Simulation summary

Compound	Symmetry	System	Method	Result	lab value
Fe2SiO4	Pnma	-	PBEsol+DMFT at 600 K, paramagnetic	largest unscreened (instantaneous) local moment along one axis within DMFT 3.90 μ_B; maximum persistent local magnetic moment along one axis in the paramagnetic state (DMFT) 3.88 μ_B; E$_g$ (DMFT, paramagnetic) 3.38 eV	-
tetragonal Nb-Al compound Nb$_3$Al$_2$ (210) surface	P4/mbm, no. 127	-	DFT (r2SCAN)	work function Φ 4.11 eV	-
breithauptite (NiSb)	P63/mmc	-	DFT (r2SCAN)	shear modulus μ 59 GPa; Young's modulus of elasticity 153 GPa	-
rhombohedral GeSe	R$\bar{3}$m, no. 166	-	hybrid DFT (HSE06)	calculated band-gap energy 0.23 eV	GeSe (orthorhombic, Pnma): band gap 1.14 eV (single crystal)
hexagonal CsMgI$_3$ (cesium magnesium iodide)	P6$_3$/mmc, no. 194	-	DFT (r2SCAN)	calculated density 4.25 g cm⁻³; energy relative to the most stable decomposition products -8 meV atom⁻¹; cohesive energy E$_c$ 2.71 eV per atom	-
cubic Ba-Cd compound BaCd	Pm$\bar{3}$m, no. 221	-	the RPA on formation and cohesion (on r2SCAN's orbitals)	E$_{coh}$ (RPA) 1.72 eV per atom; RPA-calculated E$_{form}$ -0.31 eV per atom	-
pyrochlore Zr$_2$Nd$_2$O$_7$ (110) surface	-	-	DFT (r2SCAN)	E$_{surf}$ 1.24 J/m^2	-
KNaSe3	Cmc21	(010) surface	DFT (r2SCAN)	E$_{surf}$ 0.23 J/m^2	-
rhombohedral Zr-Mn-Fe compound Zr$_2$MnFe$_3$ (02$\bar{2}$1) surface	R$\bar{3}$m, no. 166	-	DFT (r2SCAN)	work function Φ 3.79 eV	-
monoclinic Ti-V compound TiV$_5$	C2/m, no. 12	-	DFT (r2SCAN)	shear modulus μ 57 GPa; Young's modulus of elasticity 149 GPa	-
shirokshinite (Mg$_2$NaKSi$_4$O$_{10}$F$_2$)	-	-	diffusion Monte Carlo on cohesion (with LDA's fixed nodes, against r2SCAN)	DMC correction to E$_{coh}$ 0.02 eV per atom	-
tetragonal Ta-Mn-Ru compound Ta$_5$Mn$_4$Ru (001) surface	P4/mmm, no. 123	no spin	DFT (r2SCAN)	work function Φ 3.53 eV	-
orthorhombic Mn-Pt compound Mn$_3$Pt$_7$	Cmmm, no. 65	-	DFT (r2SCAN)	shear modulus μ 88 GPa; Young's modulus of elasticity 231 GPa	-
SrCa(O2)2	C2/m	-	hybrid DFT (HSE06)	calculated min. direct gap 4.89 eV	-
rhombohedral Mg-Rh-Au compound Mg$_4$Rh$_3$Au (11$\bar{2}$0) surface	R$\bar{3}$m, no. 166	-	DFT (r2SCAN)	E$_{surf}$ 1.58 J/m^2	-
Li2CaSiSe4	I-42m	(100) surface	DFT (r2SCAN)	E$_{surf}$ 0.32 J/m^2	-